Ag2HgSiTe4 in No. 31 was studied in LDA, where its mean atomic volume equals 30.1 Å3/atom.
CsCd2GaSe4 in No. 121 was studied in LDA (remark: doubtful: a reported test of magnetic order or of stability may not show what is said of it), where its mean atomic volume equals 27.9 Å3/atom.
Within rigid-ion Morse (force field), BaSr2ZnSi2O8 in No. 164 ((11-20) biaxial strain, ε = -1.5%) is found to have a mean atomic volume of 13.2 Å3/atom.
Within SevenNet-0 (machine-learned potential), SrPb3Ga4O10 in P1 is found to have a mean atomic volume of 14.1 Å3/atom.
Within PET-MAD-S 1.6 (machine-learned potential), Nb2CSi in No. 44 is found to have a mean atomic volume of 13.2 Å3/atom.
Within GFN1-xTB (tight binding), 2H-tungsten(IV) sulfide ((0001) biaxial strain, ε = +1.5%) (remark: doubtful: it relaxed to a cell whose proportions differ from the given one's by over 8%) is found to have a mean atomic volume of 17.5 Å3/atom. As measured, unstrained WS2 (P63/mmc) has a volume of 17.68 Å³/atom (diffraction).
Au2ZnCl4 in No. 121 was studied in PET-OMat-S (machine-learned potential), where its mean atomic volume equals 28.9 Å3/atom.
Within PET-OMat-S (machine-learned potential), Cd5MgSe4Te2 in P3m1 is found to have a mean atomic volume of 31.5 Å3/atom.
Within LDA, Pt2CuZn5 in No. 139 is found to have a mean atomic volume of 13.2 Å3/atom.
cubic potassium hexahydridosilicate in No. 225 was studied in PET-OMAD-S (machine-learned potential), where its mean atomic volume equals 12.5 Å3/atom.
half-Heusler titanium cobalt antimonide in No. 216 was studied in WC, where its mean atomic volume equals 16.4 Å3/atom.
Within optB86b-vdW, H4MgCdO4 in No. 1 is found to have a mean atomic volume of 8.9 Å3/atom.
BiSbO3 in No. 33 was studied in MACE-MPA-0 (machine-learned potential), where its mean atomic volume equals 19.7 Å3/atom.
ordered MgSe0.25Te0.75 in No. 160 was studied in LDA, where its mean atomic volume equals 31.2 Å3/atom.
Cs3RbO4 in C2 was studied in LDA, where its mean atomic volume equals 23.3 Å3/atom.
Within r2SCAN+SOC, CuHg2AlTe4 in No. 121 is found to have a mean atomic volume of 31.0 Å3/atom.
Ca2Au2PBi in No. 156 (pressure: 4 GPa) was studied in MACE-MPA-0 (machine-learned potential), where its mean atomic volume equals 22.4 Å3/atom.
Fe3GaSi2 in No. 191 was studied in HSE06, where its mean atomic volume equals 14.1 Å3/atom.
HfZr2TiN2 in No. 6 was studied in optB88-vdW, where its mean atomic volume equals 15.0 Å3/atom.
Within HSE06, Pt3Au2 in No. 164 ((11-20) biaxial strain, ε = +2%) is found to have a mean atomic volume of 16.4 Å3/atom.
ordered Si0.5Ge0.25Sn0.25 in No. 8 (uniaxial [010] strain of -1.5%) was studied in PBEsol, where its mean atomic volume equals 24.6 Å3/atom.
Mo3N2 in No. 167 was studied in PET-OMat-S (machine-learned potential), where its mean atomic volume equals 11.4 Å3/atom.
Within rMS-RPBEl, Mg3IrAu2 in P4/mmm is found to have a mean atomic volume of 16.7 Å3/atom.
strontium aluminosilicate in No. 147 was studied in MS0, where its mean atomic volume equals 13.8 Å3/atom.
GaAl2As3 in No. 186 was studied in PBEsol, where its mean atomic volume equals 22.8 Å3/atom.
ScNb2Mo in Immm was studied in r2SCAN+SOC, where its mean atomic volume equals 18.4 Å3/atom.
CaBe2P2 in No. 164 was studied in r2SCAN, where its mean atomic volume equals 16.1 Å3/atom.
Within PBEsol, Sr4SSe3 in Cmmm is found to have a mean atomic volume of 28.9 Å3/atom.
Within PET-MAD-S 1.6+D3(BJ) (machine-learned potential), KCuAl2Se4 in No. 82 is found to have a mean atomic volume of 24.6 Å3/atom.
ZrIr2Zn in No. 225 was studied in optB88-vdW, where its mean atomic volume equals 16.0 Å3/atom.
HP3-silicon(IV) sulfide ((110) biaxial strain, ε = -1.6%) was studied in LDA, where its mean atomic volume equals 20.1 Å3/atom. As measured, unstrained SiS2 (I-42d) has a volume of 21.34 Å³/atom (diffraction).
Li2PbSnCl6 in No. 146 was studied in LDA, where its mean atomic volume equals 22.2 Å3/atom.